DFT results

crystal  symmetry  expt.  functional  V/N [Å³/atom]
ZrGeTe3  C2/m, monoclinic  -  r2SCAN+rVV10  31.0
Lu17Al6TaO36  P1  -  r²SCAN  12.3
HfMo2Al4  I4/mmm  -  r²SCAN  16.2
Sr6Nb7O21  R-3  -  r²SCAN  13.3
Co2AsTe2  P63/mmc  -  r²SCAN  20.5
Ag2CaTe2  P-3m1, trigonal  -  HSEsol  26.6
Mg2ZnSeS2  Cmc21  -  r²SCAN  22.8
PtAg6  R-3m  -  r²SCAN  17.0
BiMg16In7P8N32  Cm  -  r2SCANh  11.9
W2Nb5  R-3m, rhombohedral  -  r²SCAN  17.3
MgAs4  P41212  volume 22.91 Å³/atom (diffraction)  r2SCAN+rVV10  23.0
Pt11PS24  R-3, rhombohedral  -  rev-vdW-DF2  18.3